First-principles data

Q: What does DFT (r2SCAN) give for GdNiGeH2 (P6_3/mmc, #194)?
A: The heat of formation is -0.65 eV per atom.

Task: estimate the DFT (r2SCAN) result for Ta2Be3B (Pmm2).
Answer: heat of formation -0.46 eV per atom

Q: What does hybrid DFT (HSE06) give for CaGa2Br4 (Cmmm)?
A: The calculated direct gap Eg^dir is 2.70 eV.

Task: estimate the r2SCAN+rVV10 result for Ba2Zn3Bi4 (P4mm).
Answer: width of the hyperbolic energy window 0.65 eV, chroma √(a*² + b*²) 4, L* value 77, CIELAB a* -1, CIE 1976 colour parameter b* -4 and plasma energy (minimum over polarisation directions) 0.68 eV

Task: estimate the HSE06+D3 result for SbPS4 (C2221).
Answer: atomic volume 24.1 Å3/atom
In experiments on SbPS4 (P-1), the volume is 25.58 Å³/atom (293 K, diffraction).

Task: estimate the DD-r2SCANH with spin-orbit coupling result for RbLuSn2O6 (C2/m, #12).
Answer: difference between the lowest direct and fundamental band gaps (E_dir − Eg) in DD-r2SCANH 0.00 eV

Task: estimate the Boltzmann equation in PET-MAD, on a structure that the potential relaxed and DFT didn't result for Tl2Cu2TiSe4 (P4_2/mcm, #132) (temperature: 300).
Answer: average κL at room temperature (MLIP, BTE) 0.44 W m-1 K-1, largest principal value of the lattice thermal conductivity tensor at room temperature (machine learning interatomic potential, phonon BTE) 0.57 W m-1 K-1, smallest principal value of the MLIP-based BTE lattice thermal conductivity tensor at room temperature 0.19 W m-1 K-1, MLIP-based Boltzmann-transport lattice thermal conductivity anisotropy (highest/lowest direction) at room temperature 2.94, directionally averaged lattice thermal conductivity κL of the isotopically pure crystal at room temperature from the phonon BTE with an ML potential 0.45 W m-1 K-1 and average fractional linewidth Γ/ω at room temperature from the phonon BTE with an ML potential 7.8 %

Task: estimate the DFT (r2SCAN) result for CsBe2(BO3)F2 (R32, #155) (temperature: 300).
Answer: lattice thermal conductivity along the most conductive direction at room temperature (BTE, r2SCAN) 4.24 W m-1 K-1, isotopically pure average lattice thermal conductivity at room temperature (r2SCAN, BTE) 3.31 W m-1 K-1, fractional four-phonon contribution to the inverse lifetime of heat-carrying phonons at room temperature from Boltzmann transport theory at the r2SCAN level 21 % and phonon mean free path at which the normalized cumulative κL reaches 0.5 (BTE with r2SCAN, T = 300 K) 5.2 nm